DFT results

1. B2 NiAl (space group No. 221): DFT-PBEsol phonon-limited resistivity at 300 K along the best direction 5.55 μΩ cm, ratio of the highest to the lowest resistivity by direction 1.00, phonon-limited resistivity at 77 K by Ziman's formula 0.79 μΩ cm, rise of the phonon-limited resistivity with temperature at 300 K 0.371 % per K, Drude lifetime of the electrons at 300 K 16.9 fs, plasma energy in PBEsol 7.23 eV
2. Hg5O (space group No. 164): r2SCAN+rVV10, from the optical spectrum plasma energy of the free electrons 4.85 eV
3. Hf3Tc3GaGe2 (space group P-62m): linear response in r2SCAN electron-phonon coupling λ 0.54
4. α-SnS (space group Pnma): r2SCAN+rVV10 mean electron mass 0.26 electron masses [observed: electron mass = 0.45 m_e (orthorhombic, density-of-states)]
5. In2TaMoS4 (space group No. 187): DFT (r2SCAN) least plasma energy over polarisations 0.41 eV, share of sunlight that a flat surface absorbs 50 %, plasmonic quality −ε1/ε2 at 633 nm 0.00, reflectance at 633 nm 24 %, transmittance of daylight through a film 10 nm thick 50 %
6. K2TeI6 (space group No. 14): hybrid DFT (HSE06) calculated band gap 2.18 eV [observed: optical gap = 1.38 eV (optical)]
7. BiPaO4 (space group P4/mmm): r2SCAN, of the electrons alone, at long wavelengths refractive index 2.534, birefringence 0.088
8. CuBSe2 (space group I-42d), temperature: 300: Boltzmann equation in PET-MAD, on a structure that the potential relaxed and DFT didn't mean lattice thermal conductivity at 300 K by the Boltzmann equation in a learned potential 6.46 W/(m K), lattice thermal conductivity in its best direction at 300 K by the Boltzmann equation in a learned potential 6.94 W/(m K), lattice thermal conductivity in its worst direction at 300 K by the Boltzmann equation in a learned potential 6.22 W/(m K), ratio of the best direction's lattice thermal conductivity to the worst's at 300 K by the Boltzmann equation in a learned potential 1.12, mean lattice thermal conductivity with one isotope of each element at 300 K by the Boltzmann equation in a learned potential 6.67 W/(m K), mean width of the phonons, as a share of their frequency, at 300 K by the Boltzmann equation in a learned potential 1.4 %
9. Hg3ZrTe2Br6 (space group No. 15): r2SCAN+rVV10 with independent particles and HSE06's gap absorption coefficient at 589 nm 0.00 per μm
10. GdFe3B2 (space group No. 191): DFT (r2SCAN) bulk modulus 166 GPa
11. AgAuBr2 (space group No. 5): hybrid DFT (HSE06) calculated least direct gap 3.33 eV
12. Cs3SbBr6 (space group No. 225): r2SCAN+rVV10 volume 45.1 Å³ per atom